First-principles data

When Ga3Al3As5Sb [Cm] (+2% biaxial strain in the (001) plane) is calculated with mBJ, the computed direct gap Eg,dir is 1.187 eV.
When GaAlBN3 [P3m1] is calculated with PW91, the computed direct gap Eg,dir is 3.207 eV.
When Cu2SSe [P3m1] (+1% biaxial strain in the (0001) plane) is calculated with PBEsol, the strain along the (0001) plane normal is -0.504 %.
We ran PBE on ScCuS2 [P3m1] and found that its computed direct gap Eg,dir is 1.511 eV. In experiments on ScCuS2 (P3m1), the smallest direct gap is 2.3 eV (optical absorption).
We ran rev-vdW-DF2 on HfSSe [P-3m1] (at 2 GPa) and found that its a is 3.636 Å, its cell length c is 11.62 Å, its mass per unit volume is 7.223 g/cm3 and its ⟨dNN⟩ is 2.596 Å. As measured, HfSSe (CdI2 type, P-3m1) at ambient pressure has a = 3.682 Å.
When MoAg [Cmmm] (+1.2% biaxial strain in the (010) plane) is calculated with PW91 (remark: doubtful: it relaxed to a cell whose proportions differ from the given one's by over 8%), the mean atomic volume is 16.6 Å³/atom.
When VBrCl [Cm] (-1% uniaxial strain along [100]) is calculated with PBE+D3(BJ), the largest Br–ligand distance in the first coordination shell is 2.592 Å and the average lateral strain is 0.222 %.
When Ti6SeS5 [P-6m2] (+1.5% biaxial strain in the (0001) plane, other dimensions held) is calculated with PBEsol, the ⟨dNN⟩ is 2.479 Å, the shortest bond length from Ti to its first coordination sphere is 2.461 Å and the largest Ti–ligand distance in the first coordination shell is 2.582 Å.